Calculated properties

r2SCAN meta-GGA gives HgMgS2 (C2/c) (remark: without LO-TO splitting) a maximum zone-center phonon frequency (no LO-TO splitting) of 395 1/cm.
HSE06+D3 gives Kr (P63/mmc) (remark: doubtful: two programs disagree under rVV10) a c of 7.057 Å. In the lab, Kr (P63/mmc) shows c = 6.53 Å (film, 26 K).
GGA-PBEsol gives Cs2AgBiBr6 (Fm-3m) a calculated Eg (direct) of 2.223 eV. When Cs2AgBiBr6 (Fm-3m) is measured, the smallest direct gap is 2.5 eV (film, optical absorption).
GGA-PBEsol gives Ag (Im-3m) a volume per atom of 16.8 Å3/atom. As measured, Ag (Fm-3m) has a volume of 16.87 Å³/atom (diffraction).
optB88-vdW predicts that CeOPPt (P4/nmm) (pressure: 16 GPa) has a calculated band-gap energy of 0.00 eV.
vdW-DF-C09 predicts that Co2Mo3Ni (P-6m2) has a density of states within about 0.2 eV of the Fermi energy of 1.144 states/eV per atom, a DOS spin polarization near EF of -2.92 % and a maximum site-projected spin moment of 0.316 Bohr magnetons.
PET-MAD-S 1.6 (machine-learned potential) predicts that MgRh4Al3 (Cmmm) has an energy per atom referenced to the P4/mmm atomic arrangement of -0.297 meV atom⁻¹.
HSE06 hybrid DFT predicts that Br2Cl2In2Pb (C2/m) has a calculated band-gap energy of 2.26 eV.
optB86b-vdW gives C2Si2Ta3Ti (P3m1) a density of states within about 0.2 eV of the Fermi energy of 0.412 states/eV per atom.
HSE06+D3(BJ) gives C14H10P4 (P-1) a calculated Eg (direct) of 2.913 eV.
r2SCAN meta-GGA gives BiNY2 (P4/nmm) (sheared by +4.5% between the [100] and [001] axes) a mean nearest-neighbor separation of 2.491 Å, a shortest N nearest-neighbour distance of 2.209 Å and a distance from N to its farthest first-shell neighbor of 2.410 Å.
PET-OMat-S (machine-learned potential) predicts that Co5PtTiW (Pmm2) has an arithmetic mean of the Voigt and Reuss shear moduli of 127.4 GPa, a polycrystalline Young's modulus (Hill) of 318.9 GPa, a Poisson's ratio (Hill) of 0.252, a speed of sound (longitudinal, polycrystalline) of 5.594 km s⁻¹, a polycrystalline shear wave velocity of 3.220 km s⁻¹ and a Debye characteristic temperature from elastic data of 462.6 K.
GGA-PBEsol predicts that Co6Ge4Pt (P3m1) ((0001) plane strained biaxially by -1.5%) has a magnetic moment of 0.32 μ_B/atom.
r²SCAN+rVV10 gives Ir7Ag (Fm-3m) a density of states within about 0.2 eV of the Fermi energy of 1.222 states/eV per atom.
GGA-PBEsol gives Au4Bi4Cu (I-42m) (pressure: 2 GPa) a density of states within about 0.2 eV of the Fermi energy of 0.457 states/eV per atom.
HSE06 hybrid DFT predicts that GaGeMn6 (P4/mmm) ((100) plane strained biaxially by -2%) (remark: doubtful) has an elastic strain energy of 5.332 meV atom⁻¹ and a direction-averaged in-plane stress σip (positive for tension) of -2.814 GPa.